Calculated properties

Task: estimate the DFT (PBEsol) result for wurtzite-stannite HgCu2GeS4 (+2.25% (010) biaxial strain).
Answer: strain energy 7.569 meV per atom and average of the two in-plane principal stresses (tension taken as positive) 2.774 GPa

Task: estimate the DFT (PBEsol) result for orthorhombic In2Fe5Si (Fmmm) (remark: not the ground state).
Answer: average DOS within approximately ±0.4 eV of the Fermi level 1.094 states/eV per atom and largest on-site spin moment 2.182 μB

Task: estimate the GLLB-SC result for cotunnite (PbCl2) (sheared by +2.25% between the [010] and [100] axes).
Answer: hole effective mass (harmonic mean over directions) 1.932 mₑ

In the lab, unstrained MnGeO3 (Pbca) shows a volume of 12.20 Å³/atom (diffraction).
Q: What does DFT (r2SCAN) give for MnGeO3 ilmenite (-1% (0001) biaxial strain)?
A: The cell volume per atom is 10.3 Å³ per atom.

Task: estimate the DFT (r2SCAN) result for CaBi2Ta2O9 (I4/mmm).
Answer: calculated density 8.584 g/cm³, average nearest-neighbor distance ⟨d_NN⟩ 2.099 angstrom, cell parameter a 3.890 angstrom, c 24.64 angstrom and average Ca-site bond length (12 nearest neighbors) 2.701 angstrom

Task: estimate the TPSS result for orthorhombic NbTaO5 (Pmc21) (remark: doubtful: it includes the strain energy of another functional's geometry).
Answer: enthalpy of formation -2.57 eV/atom

Task: estimate the DFT (r2SCAN) result for M-Nb2O5 (+2% strain along [110], no Poisson relaxation).
Answer: strain energy 5.242 meV per atom and σ (uniaxial, tension positive) 5.563 GPa

Q: What does DFT (PBEsol) give for tetragonal PdV2Si2 (P4/mbm) (-0.75% (001) biaxial strain)?
A: The average DOS within approximately ±0.2 eV of the Fermi level is 0.837 states/eV per atom, the strain energy is 1.414 meV per atom and the average of the two in-plane principal stresses (tension taken as positive) is -2.159 GPa.

Q: What does optB88-vdW give for triclinic C10H20MgO12 (P-1) (at 1 GPa)?
A: The electron band mass is 2.02 mₑ.

Q: What does hybrid DFT (HSE06) give for CuFeBr2I2 (P1) (+2% biaxial strain in the (001) plane)?
A: The calculated electronic band gap is 2.03 eV.

Q: What does DFT (r2SCAN) give for tetragonal UK2O4 (I4/mmm) (remark: doubtful)?
A: The hole effective mass (harmonic mean over directions) is 4.238 mₑ.

Task: estimate the HSE06+D3(BJ) result for hexagonal OsO2F4 (P61) (+0.5% (0001) biaxial strain) (remark: without LO-TO splitting).
Answer: highest phonon wavenumber at q = 0 (without LO–TO splitting) 1072 1/cm